First-principles data

compound, symmetry, system, theory, calculated band gap [eV], lab value
LiNaAsPN4, "I-4, No. 82", -0.75% uniaxial deformation along [001], HSE06@PBE, 5.48, -
BiPd2Sb, "P-6m2, No. 187", -, vdW-DF-cx, 0.00, -
ScNaF4, "P-6, No. 174", -, DFT (PBEsol), 6.02, -
h-BN, P63/mmc, "+2.4% uniaxial strain along [11-20], other dimensions held", HSE06@PBE, 4.65, "unstrained BN (hexagonal, P63/mmc): band gap 6.4 eV (approximate)"
FeB-type TiSi, Pnma, -, PW91, 0.00, "band gap 0 eV (metallic, no gap)"
GaIn3N4, "P3m1, No. 156", cell parameters taken from In3ScN4, r2SCAN meta-GGA, 0.16, -
Ta2O5, "I4/mmm, No. 139", -, HSE06@PBE, 3.44, Ta2O5 (phase not stated): band gap 4.2 eV (300 K)
CoPt, P63/mmc, no spin, TPSS, 0.00, "CoPt (phase not stated): band gap 0 eV (metallic, no gap)"
NbW2CN2, P-6m2, -, DFT (PBE), 0.00, -
Sr2Cs5As3, "I4/mmm, No. 139", -, r2SCANh, 0.81, -
vacancy-ordered double perovskite PtCs2I6, -, -, HSE06@PBE, 1.27, "optical gap 1.3 eV (powder, UV-vis-NIR with integrating sphere)"
Ga2O3, "R-3c, No. 167", cell parameters taken from Sc2O3, MS2, 0.97, Ga2O3 (phase not stated): band gap 4.8 eV (native surface oxide on Ga)
LaYAl2O6, P4/mmm, -, DFT (PBE), 3.13, -
B2 AuMn, -, -3% isotropic strain within the (111) plane, r2SCAN meta-GGA, 0.00, "unstrained AuMn (phase not stated): band gap 0 eV (metallic, no gap)"
InGaO3, R-3, +2.4% biaxial strain in the (0001) plane, DFT (PBE), 1.37, "unstrained InGaO3 (β-Ga2O3 type, C2/m): band gap 3.3 eV (approximate)"
Si clathrate VIII, -, external pressure of 2 GPa, DFT (PBE), 1.33, "Si (diamond cubic, Fd-3m) at ambient pressure: band gap 1.12 eV (300 K, absorptance spectroscopy with Tauc analysis)"
Pt4SiGe5, "Imm2, No. 44", -, DFT-LDA, 0.00, -
NbSiC2, "P3m1, No. 156", -1.5% uniaxial deformation along [1-100], DFT (PBE), 0.00, -
Rb4HCl3, "P4/mmm, No. 123", -1.5% isotropic strain within the (100) plane, PBE0@PBE, 5.09, -
CdMg2ZnO4, Amm2, -1.2% biaxial strain in the (001) plane, DFT (PBEsol), 1.44, -
TiO2(B), "C2/m, No. 12", -, DFT-LDA, 2.75, "band gap 3.0 eV (TiO2 (B), n-type)"
alpha-SnSe, Pnma, -, HSE06 hybrid DFT, 1.02, "band gap 0.88 eV (polycrystal, 95% dense, UV-Vis-NIR reflectance)"
Mo2Ti, "Fmmm, No. 69", +0.5% isotropic strain within the (010) plane, DFT (PBEsol), 0.00, -
Al4As3Sb, "P3m1, No. 156", -, GW (G0W0@PBE), 1.40, -